First-principles data

wurtzite AlN [P63mc, hexagonal] / r²SCANh / static dielectric constant κ: 8.0 [measured: static permittivity 9.1 (zero frequency)]
Y3Ga5O12 garnet / RPBE / static dielectric constant κ: 15.6 [measured: static permittivity 11.56 (ceramic, sintered at 1500 C)]
fluorite-type SrCl2 [Fm-3m] / PBE0 / static dielectric constant κ: 7.7 [measured: static permittivity 9.19 (298 K)]
monoclinic Eu2W3O12 [C2/c, monoclinic] / PBEsol+U (remark: on the crystal relaxed again in that, with a U of 8.8 eV on Eu and 6.2 eV on W) / static dielectric constant κ: 11.7
wolframite-type MnMoO4 / r²SCAN+rVV10, with HSE06's ε∞ / static dielectric constant κ: 17.5 [measured: MnMoO4 (C2/m): static permittivity 9.32 (polycrystal, 97% dense, microwave dielectric measurement)]
orthorhombic MgTe2O5 [Pbcn, orthorhombic] / HSE06 / static dielectric constant κ: 14.2 [measured: static permittivity 10.5 (ceramic, at 5.3 GHz)]
CsCl-type TlCl / r²SCAN+rVV10 / static dielectric constant κ: 38.6 [measured: static permittivity 32.6 (290 K)]
Bi4Si3O12 [I-43d] / PBEsol / static dielectric constant κ: 16.5 [measured: static permittivity 13.7 (eulytite, single crystal, 298 K)]
rock-salt RbCl / PBE / static dielectric constant κ: 5.7 [measured: static permittivity 4.92 (298 K)]
NaCl-type NaBr / BLYP / static dielectric constant κ: 8.4 [measured: static permittivity 6.44 (298 K, at 1.6 kHz)]
tetragonal Li2B4O7 [I41cd, tetragonal] / B3LYP / static dielectric constant κ: 5.4 [measured: static permittivity 9.5 (single crystal, (110)-cut <001>-propagation SAW substrate)]
rock-salt AgCl [Fm-3m, cubic] / revPBE+D3 / static dielectric constant κ: 11.1 [measured: static permittivity 11.2 (298 K)]
gamma-AgI / r²SCAN+rVV10 / static dielectric constant κ: 6.4 [measured: static permittivity 7 (zinc blende)]
cubic CdIn2S4 [Fd-3m, cubic] / PBE / static dielectric constant κ: 14.3 [measured: static permittivity 17]
orthorhombic LiMgVO4 [Cmcm, orthorhombic] / r²SCAN+rVV10 / static dielectric constant κ: 8.8 [measured: static permittivity 9.1 (microwave dielectric measurement)]
KTP-type RbTiO(AsO4) / PBEsol / static dielectric constant κ: 20.5